DFT results

1. triclinic Fe17Ti6O32 (No. 1): r2SCAN+U B_0 152 GPa
2. Li8RhS6 (R-3): r²SCAN B_0 51 GPa
3. CrXeF6 (P21/c): r2SCAN+U+rVV10 B_0 17 GPa
4. tetragonal Cd2SnGeP4 (No. 82): r²SCAN B_0 69 GPa
5. tetragonal Rb3Cd4P2F5 (No. 139): r²SCAN B_0 57 GPa
6. tetragonal K2SnTe5 (No. 140): r²SCAN B_0 18 GPa
7. Cs3SI (P4/nmm): r²SCAN B_0 13 GPa
8. CeCoB4 (P4/mmm): r²SCAN B_0 200 GPa
9. orthorhombic WIrAl3Si (No. 38): r²SCAN B_0 196 GPa
10. orthorhombic Fe3Pd2Pt (No. 65): r²SCAN B_0 192 GPa
11. tetragonal BaNi2O3 (No. 141): r2SCAN+U B_0 126 GPa
12. orthorhombic MoRu3P2 (No. 26): r²SCAN B_0 272 GPa
13. Fe2P-type dimanganese phosphide: r²SCAN B_0 112 GPa
14. triclinic K3MnGa2O6(OH)4 (No. 1): r²SCAN B_0 24 GPa
15. MgSiO3 (C2/m): r²SCAN B_0 180 GPa; vs measured: MgSiO3 (orthorhombic distorted perovskite, Pnma): bulk modulus = 251 GPa (single crystal, 300 K, single-crystal XRD in DAC)
16. rhombohedral (H3O)Ru3O6(SO4)2 (No. 160): r2SCAN+rVV10 B_0 54 GPa
17. trigonal chromium heminitride (Cr2N) (No. 162): r²SCAN B_0 178 GPa; vs measured: bulk modulus = 275 GPa
18. orthorhombic W3CrPt8 (No. 69): r²SCAN B_0 287 GPa
19. orthorhombic Cd2SeI2 (No. 36): r2SCAN+D4 B_0 17 GPa
20. LaCoC (P4/mmm): r²SCAN B_0 112 GPa
21. MgHfVN3 (P21/m): r²SCAN B_0 220 GPa
22. tetragonal beryllium orthosilicate (Be2SiO4) (No. 122): r²SCAN B_0 205 GPa; vs measured: Be2SiO4 (phenacite, R-3): bulk modulus = 212.8 GPa (single crystal, 298 K, adiabatic)
23. orthorhombic NaRaP (No. 62): r²SCAN B_0 32 GPa
24. trigonal PbSnMoO6 (No. 143): r²SCAN B_0 67 GPa